Simulation summary

When YMn2B2 (space group I4/mmm) is calculated with HSE06 (remark: doubtful: it includes the strain energy of another functional's geometry), the formation energy is 0.1 eV atom⁻¹.
We ran PBEsol on In2PSb (space group Pmc21) and found that its formation energy is -0.1 eV atom⁻¹.
We ran HSE06 on Sc4LiAg3 (space group P4/mmm) and found that its formation energy is -0.2 eV atom⁻¹.
We ran r2SCAN-L on RbPbBr3 (space group R-3c) (remark: doubtful: it includes the strain energy of another functional's geometry) and found that its formation energy is -1.5 eV atom⁻¹.
We ran MACE-MPA-0 (machine-learned potential) on Li2CuCl3 (space group I4/mmm) and found that its formation energy is -1.4 eV atom⁻¹.
When Y2Sc3Ga2N7 (space group I4mm) is calculated with r²SCAN, the formation energy is -1.5 eV atom⁻¹.
When SnSe2 (space group P63/mmc) is calculated with rSCAN (remark: doubtful: it includes the strain energy of another functional's geometry), the formation energy is -0.1 eV atom⁻¹. Measurements on SnSe2 (P-3m1) find a formation enthalpy of -120 kJ/mol, or -0.43 eV/atom (298 K, thermochemical tables).
When Mg2CuAu3Zn10 (space group Cm) is calculated with PBEsol, the formation energy is -0.2 eV atom⁻¹.
We ran PET-MAD-S 1.6 (machine-learned potential) on In5GaAlN7 (space group R3m) and found that its formation energy is -0.1 eV atom⁻¹.
When ordered Ru2Si0.5Ge0.5 (space group Pmc21) is calculated with r²SCAN, the formation energy is -0.2 eV atom⁻¹.
We ran PBEsol on Hg3WN4 (space group I-42m) and found that its formation energy is 0.5 eV atom⁻¹.
When Ta7Mo (space group R-3m) is calculated with SevenNet-l3i5 (machine-learned potential), the formation energy is 0.0 eV atom⁻¹.
When La3LuSc2O9 (space group P3m1) is calculated with MACE-MPA-0 (machine-learned potential), the formation energy is -3.5 eV atom⁻¹.
When YPdAu4 (space group F-43m) is calculated with r²SCAN, the formation energy is -0.5 eV atom⁻¹.
We ran r²SCAN on CuInSnSe4 (space group Imma) and found that its formation energy is -0.5 eV atom⁻¹.
When CoPtNiSi3 (space group Pmm2) is calculated with LDA (remark: doubtful: it includes the strain energy of another functional's geometry), the formation energy is -0.4 eV atom⁻¹.
When CrNi3 (space group Pmmn) is calculated with TM (remark: doubtful: it includes the strain energy of another functional's geometry), the formation energy is 0.0 eV atom⁻¹.
We ran r²SCAN on HfZrIr2Co2Cd2 (space group P-4m2) and found that its formation energy is -0.3 eV atom⁻¹.
We ran r²SCAN on TaTi3Bi2P2 (space group P3m1) and found that its formation energy is -0.7 eV atom⁻¹.
We ran AM05 on Sc2O3 (space group R-3c) (remark: doubtful: it includes the strain energy of another functional's geometry) and found that its formation energy is -3.5 eV atom⁻¹. Experimentally, Sc2O3 (Ia-3) has a formation enthalpy of -455.4 kcal/mol, or -3.95 eV/atom (298 K).
When Pb2MgSTeSe (space group Cm) is calculated with PBEsol, the formation energy is -0.7 eV atom⁻¹.
When W2Ru6SiGe3 (space group I4mm) is calculated with MACE-MPA-0 (machine-learned potential), the formation energy is -0.2 eV atom⁻¹.
When NbRu4Mo (space group C2/m) is calculated with MACE-MPA-0 (machine-learned potential), the formation energy is 0.1 eV atom⁻¹.
We ran BEEF-vdW on C9H7As3 (space group P-1) (remark: doubtful: it includes the strain energy of another functional's geometry) and found that its formation energy is 0.3 eV atom⁻¹.